DFT results

Formula, Symmetry, System, measured, Theory, Remark, Result
half-Heusler BiNiY, -, -, -, DFT-HSE06, -, calculated largest energy gap near the Fermi level 0.327 eV; calculated gap between the highest occupied and lowest unoccupied levels 0.327 eV
rhombohedral ordered Mg0.5Zn0.5O, R3m, "substitutional Fe on the Zn site (Fe_Zn), under +3% of biaxial strain in the (0001) plane ({111} on the underlying cubic axes), 1 in 7", "Mg0.5Zn0.5O (alloy, P63mc): band gap = 4.5 eV (film)", DFT-PBE, "doubtful: the moment doesn't fit the electron count, so bands are partly filled on this k-mesh", calculated largest energy gap near the Fermi level 0.926 eV; calculated gap between the highest occupied and lowest unoccupied levels 0.000 eV
GeSi2N4, R3m, "C substituting for N (site 4 of 4), 1 in 16", -, DFT-HSE06, -, calculated largest energy gap near the Fermi level 1.985 eV; calculated gap between the highest occupied and lowest unoccupied levels 0.000 eV; total spin moment per cell 0.997 μ_B; maximum site-projected spin moment 0.348 μ_B
triclinic ordered Sb2S1.5Te1.5, P1, "substitutional Hf on the Sb site (Hf_Sb) (site 2 of 4), 1 in 12", -, DFT-PBEsol, -, calculated largest energy gap near the Fermi level 0.341 eV; calculated gap between the highest occupied and lowest unoccupied levels 0.000 eV
MgZnGeO4, Imma, "neutral Ge vacancy, 28-atom cell", -, DFT-PBEsol, -, calculated largest energy gap near the Fermi level 1.990 eV; calculated gap between the highest occupied and lowest unoccupied levels 0.000 eV
orthorhombic Li2O3Si, Cmc21, "neutral Si monovacancy (V_Si), 36-atom cell", -, DFT-r2SCAN, -, calculated largest energy gap near the Fermi level 4.509 eV; calculated gap between the highest occupied and lowest unoccupied levels 0.792 eV
S2W, -, "substitutional Br on the S site (Br_S) in a sheet, 1 in 24", -, DFT-PBEsol, -, calculated largest energy gap near the Fermi level 1.683 eV; calculated gap between the highest occupied and lowest unoccupied levels 0.000 eV
2H-CuGaO2, -, "neutral Ga-on-Cu antisite defect (Ga_Cu), 32-atom cell", undoped CuGaO2 (delafossite): optical gap = 3.6 eV (direct absorption edge), DFT-PBEsol, -, calculated largest energy gap near the Fermi level 0.641 eV; calculated gap between the highest occupied and lowest unoccupied levels 0.641 eV
tetragonal CuORb, I4/mmm, -, -, RPBE, -, calculated largest energy gap near the Fermi level 1.296 eV; calculated gap between the highest occupied and lowest unoccupied levels 1.296 eV
rhombohedral ordered AlP0.25As0.75, R3m, "substitutional Sn on the Al site (Sn_Al) (site 1 of 4), under +3% of biaxial strain in the (0001) plane ({111} on the underlying cubic axes), 1 in 16", -, DFT-PBEsol, "doubtful: the moment doesn't fit the electron count, so bands are partly filled on this k-mesh", calculated largest energy gap near the Fermi level 0.358 eV; calculated gap between the highest occupied and lowest unoccupied levels 0.000 eV
MgCdSTe, P3m1, under +1% of biaxial strain in the (0001) plane (on the ordered crystal's own axes), -, HSE03, -, calculated largest energy gap near the Fermi level 1.351 eV; calculated gap between the highest occupied and lowest unoccupied levels 1.351 eV
beta-O7Si2Y2, -, "neutral Si monovacancy (V_Si), 33-atom cell", -, PW91, -, calculated largest energy gap near the Fermi level 3.830 eV; calculated gap between the highest occupied and lowest unoccupied levels 0.417 eV